Computed values

We ran PET-OMAD-S (machine-learned potential) on trigonal As2 Ga3 In1 P2 [P3m1] and found that its lowest optical phonon at the zone centre (negative if imaginary) is 43.00 cm⁻¹.

When tetragonal Al1 O2 S1 Y1 [P4mm] (same cell size and shape as BiAlO2S) is calculated with HSE06, the computed smallest direct gap is 4.365 eV.

When tetragonal In1 Ru3 Y4 [P4/mmm] is calculated with r2SCAN, the energy of formation is -0.39 eV/atom.

We ran PET-MAD-S 1.6 (machine-learned potential) on tetragonal Mo2 Sc1 Si2 [P4/mbm] and found that its elastic constant C44 is 105.6 GPa, its Poisson's ratio (Hill average) is 0.256, its longitudinal speed of sound in a polycrystal is 6.958 km/s, its transverse speed of sound in a polycrystal is 3.986 km/s and its elastic Debye temperature is 532.3 K.

When rhombohedral N4 Zr3 [R-3m] is calculated with PBEsol, the energy of formation is -1.64 eV/atom.

We ran MACE-MPA-0 (machine-learned potential) on ZrNbMo [I4mm] and found that its elastic constant C44 is 14.07 GPa, its Poisson's ratio (Hill average) is 0.409, its longitudinal speed of sound in a polycrystal is 4.796 km/s, its transverse speed of sound in a polycrystal is 1.882 km/s and its elastic Debye temperature is 238.6 K.

When monoclinic Mg1 Mn3 Se1 Te3 [C2] is calculated with LDA, the net moment is 0.00 μB/atom.

When AsPTe3 [Cm] is calculated with r2SCAN+D3(BJ), the volume is 28.3 Å³/atom.

We ran PBEsol on CaPbHf2O6 [Imm2] and found that its energy of formation is -2.98 eV/atom.

When tetragonal Ba1 In2 Pt2 [I4/mmm] (P = 3 GPa) is calculated with SG4, the density of states within about 0.2 eV of the Fermi level is 0.566 states/eV per atom.

Experiment gives O4 Si1 Zr1 (I41/amd) a band gap of 7.1 eV (estimate from synchrotron-excited luminescence spectra). When tetragonal O4 Si1 Zr1 [P4/nbm] is calculated with HSE06, the computed band gap is 5.13 eV.

When trigonal Al1 In2 N1 Sb2 [P3m1] is calculated with PET-MAD-S 1.6 (machine-learned potential), the volume is 25.8 Å³/atom.

We ran LDA on TlSe3Cl [R3m] and found that its volume is 28.2 Å³/atom.

We ran r2SCAN on purple plague (AuAl2) [Fm-3m] (+1.2% biaxial strain in the (001) plane) and found that its density of states within about 0.2 eV of the Fermi level is 0.295 states/eV per atom, its mean Fermi velocity is 11.08 10⁵ m/s, its energy relative to the unstrained cell is 2.178 meV/atom and its mean in-plane stress, positive in tension is 1.581 GPa.

We ran DD-r2SCANH+SOC on MgAl2GeO6 [R3] and found that its computed band gap is 8.24 eV.

When rhombohedral Cs3 F4 Tl1 [R3m] is calculated with PBEsol, the elastic constant C13 is 15.75 GPa, the elastic constant C33 is 27.00 GPa, the elastic constant C44 is 10.18 GPa, the Poisson's ratio (Hill average) is 0.318, the longitudinal speed of sound in a polycrystal is 2.436 km/s and the transverse speed of sound in a polycrystal is 1.257 km/s.

When MgLu3C [Pm-3m] is calculated with vdW-DF-cx, the energy of formation is -0.25 eV/atom.

When VIn3O4Cl4 [Fmm2] is calculated with rVV10, the net moment is 0.17 μB/atom.

We ran PBEsol on half-Heusler TaPtGa and found that its bulk modulus is 195 GPa.

We ran HSE06 on monoclinic Al3 Ga3 In1 P4 Sb3 [Cm] ((001) biaxial strain, ε = +1.5%) and found that its lattice constant a is 13.89 Å, its lattice constant b is 4.161 Å, its lattice constant c is 12.13 Å, its density is 4.251 g/cm³, its mean distance to the nearest neighbour is 2.458 Å and its shortest distance from Ga to its first shell of neighbours is 2.394 Å.

We ran PBEsol on Pd3Au [I4/mmm] (-2.25% biaxial strain in the (100) plane) (remark: without LO-TO splitting) and found that its top optical phonon is 222 cm-1.

When orthorhombic Ca2 Fe1 O3 [Immm] is calculated with PBEsol+SOC (remark: not the ground state), the largest spin moment on one atom is 3.488 μB and the largest orbital moment on one atom, in size is 0.057 μB.

We ran PBEsol on Ti3Mo2Cu [P4/mmm] (remark: without LO-TO splitting) and found that its top optical phonon is 288 cm-1.

When orthorhombic Ag1 Sb1 Se1 [Pnma] is calculated with B1WC (remark: doubtful: the gap is so narrow that the bands may be crossed or inverted), the computed smallest direct gap is 0.139 eV.

We ran MACE-MPA-0 (machine-learned potential) on tetragonal Al4 V2 Y1 [I4/mmm] and found that its bulk modulus is 104 GPa.

When YPt2Zn [P4/mmm] is calculated with PBEsol, the resistivity times mean free path, ρλ (mean over directions) is 10.99 10⁻¹⁶ Ω m², the resistivity times mean free path, ρλ (in the basal plane) is 14.93 10⁻¹⁶ Ω m², the resistivity times mean free path, ρλ (along c) is 7.192 10⁻¹⁶ Ω m², the Poisson's ratio (Hill average) is 0.379, the longitudinal speed of sound in a polycrystal is 3.876 km/s and the transverse speed of sound in a polycrystal is 1.710 km/s.

We ran r2SCAN on trigonal Al4 As6 Ga1 In1 [P3m1] and found that its density is 4.325 g/cm³, its mean distance to the nearest neighbour is 2.473 Å, its lattice constant a is 4.051 Å, its lattice constant c is 20.05 Å and its mean distance from the As site to its first shell of neighbours is 2.484 Å.

We ran r2SCAN on TiAuAl [F-43m] (on the lattice of HfAuAl) and found that its mean distance to the nearest neighbour is 2.701 Å and its mean distance from the Ti site to its 4 nearest neighbours is 2.701 Å.

We ran WC on tetragonal Hg1 Pd1 Sc4 [P4/mmm] and found that its computed band gap is 0.00 eV.

We ran r2SCAN on tetragonal Pd6 Sn1 Ta1 [P4/mmm] and found that its density of states within about 0.2 eV of the Fermi level is 0.442 states/eV per atom.

When rhombohedral Cl1 H6 I1 O2 [R3m] ((0001) plane strained biaxially by -3%, remaining dimensions unchanged) is calculated with HSE06+D3, the computed band gap is 5.68 eV.

We ran r2SCAN on tetragonal S4 Sc3 [I4/mmm] ((100) biaxial strain, ε = -1.6%) and found that its density of states within about 0.2 eV of the Fermi level is 0.264 states/eV per atom, its energy relative to the unstrained cell is 7.313 meV/atom and its mean in-plane stress, positive in tension is -3.928 GPa.